{"compound": "NbOBr2", "space_group": "Immm", "system": "no spin", "method": "DFT-r2SCAN", "atomic volume [A^3/atom]": 25.4}
{"compound": "RbCd2Cl5", "space_group": "Cmcm, No. 63", "method": "r2SCAN+rVV10", "atomic volume [A^3/atom]": 26.4}
{"compound": "Ba6Mn5O16", "space_group": "Cmce, No. 64", "method": "r2SCAN+U", "atomic volume [A^3/atom]": 14.0, "experiment": "volume 13.88 Å³/atom (diffraction)"}
{"compound": "Ti16Fe15As", "space_group": "Fm-3m, No. 225", "method": "DFT-r2SCAN", "atomic volume [A^3/atom]": 13.7}
{"compound": "RbNaPrNbO5", "space_group": "P4/nmm, No. 129", "method": "DFT-r2SCAN", "atomic volume [A^3/atom]": 15.6}
{"compound": "Zr3Tc2Ag", "space_group": "P4/mmm, No. 123", "method": "DFT-r2SCAN", "atomic volume [A^3/atom]": 18.6}
{"compound": "CsNd2CuSe4", "space_group": "Cmcm, No. 63", "method": "DFT-r2SCAN", "atomic volume [A^3/atom]": 29.2}
{"compound": "Ti2VIn", "space_group": "P4/mmm, No. 123", "method": "r2SCAN+rVV10", "atomic volume [A^3/atom]": 17.2}
{"compound": "Tb2Mg", "space_group": "I4/mmm, No. 139", "method": "r2SCAN+rVV10", "atomic volume [A^3/atom]": 28.8}
{"compound": "TaBSe", "space_group": "R-3m, No. 166", "method": "r2SCAN+D4", "atomic volume [A^3/atom]": 15.2}
{"compound": "ScTi9N9", "space_group": "P-1, No. 2", "method": "DFT-r2SCAN", "atomic volume [A^3/atom]": 10.1}
{"compound": "Zn7Hf8SbF48", "space_group": "P-1, No. 2", "method": "DFT-r2SCAN", "atomic volume [A^3/atom]": 15.4}